First-principles data

formula; space group; functional; result; experiment
YTa6C3S6; C2/m; r2SCAN meta-GGA; "Fermi-level DOS projected onto Y 4d orbitals (per eV per Y atom) 0.25; Fermi-level DOS projected onto Ta 5d orbitals (per eV per Ta atom) 0.44; Fermi-level DOS projected onto C 2p orbitals (per eV per C atom) 0.050; Fermi-level DOS projected onto S 3p orbitals (per eV per S atom) 0.090"; -
orthorhombic NbFeB4; Pbam; r2SCAN meta-GGA; "⟨q_Bader⟩(Nb) 1.65 e; ⟨q_Bader⟩(Fe) 0.43 e; ⟨q_Bader⟩(B) -0.52 e"; -
monoclinic MnB2I8; C2/m; r2SCAN+U+rVV10; "formation energy relative to the convex hull 52 meV atom⁻¹; mass per unit volume 4.54 g cm⁻³; heat of formation with spin-orbit effects included -0.214 eV per atom"; -
monoclinic Ba7Sr5; C2/m; r2SCAN meta-GGA; "Bader volume averaged over Ba sites 58.0 Å³; Bader volume averaged over Sr sites 64.5 Å³"; -
rhombohedral Ag2CdSnBr6; R3; r2SCAN meta-GGA; band gap Eg neglecting spin-orbit coupling (r2SCAN) 2.36 eV; -
Nb2VIr9; P4/mmm; r2SCAN meta-GGA; ρλ along the worst axis 16.4 ×10⁻¹⁶ Ω m²; -
orthorhombic AgCuNi2F8; Cmmm; r2SCAN+U; "distance between the nearest copper and fluorine atoms 1.92 angstrom; distance between the nearest nickel and fluorine atoms 1.98 angstrom; distance between the nearest silver and fluorine atoms 2.17 angstrom"; -
tetragonal Cu3TiS4; I-42m; r2SCAN meta-GGA; bulk modulus 85 GPa; -
monoclinic KCuTiSe2S; P21/m; HSE06 hybrid DFT; calculated E_gap 0.60 eV; -
monoclinic Y4GeAsS2; P2/m; r2SCAN meta-GGA; "ε2^inter(0.5 eV) 2.8; ε2^inter(0.75 eV) 1.2; ε2^inter(1 eV) 2.0; ε2^inter(1.25 eV) 3.5; ε2^inter(1.5 eV) 6.4; ε2^inter(2 eV) 7.4"; -
cubic Ba3CaNi; Pm-3m; r2SCAN meta-GGA; "ε2^inter(3 eV) 4.2; ε2^inter(5 eV) 2.5"; -
zinc-blende CdTe; F-43m; r2SCAN+rVV10; "dE_g/dP 75.3 meV/GPa; calculated band gap volume deformation potential -3.20 eV; calculated V(∂Eg^dir/∂V) -3.20 eV; bulk modulus (K) 42.5 GPa"; pressure slope of the gap 80 meV/GPa, bulk modulus 43.7 GPa
monoclinic TlSbH2F8; C2/m; r2SCAN+rVV10; "EFG Vzz (H) 3.85 ×10²¹ V/m²; EFG asymmetry (H) 0.01; magnitude of the H quadrupole coupling constant 0.266 MHz; highest-frequency H NQR line 0.200 MHz"; -
Zr2Pd2CuAgIn2; P-4m2; r2SCAN meta-GGA; "Zr 4d orbital occupancy per atom 3.1; occupied Zr 4d band center relative to the Fermi level -2.31 eV; Pd 4d orbital occupancy per atom 9.2; occupied Pd 4d band center relative to the Fermi level -3.42 eV; Cu 3d orbital occupancy per atom 9.7; occupied Cu 3d band center relative to the Fermi level -3.21 eV"; -
orthorhombic K2PtO2; Immm; r2SCAN meta-GGA; "electron DOS mass mde 11 m₀; Nc at room temperature 9.6e+20 per cm³; energy offset of the second conduction band from the first 1.46 eV; mh* 2.1 m₀; hole DOS mass mdh 6.9 m₀; effective density of states for holes at room temperature 4.5e+20 per cm³"; -
tetragonal Sr2Ag4Sn3Ge; P-4m2; r2SCAN meta-GGA; "distance between the nearest silver and tin atoms 2.71 angstrom; distance between the nearest silver and germanium atoms 2.76 angstrom; distance between the nearest strontium and tin atoms 3.54 angstrom"; -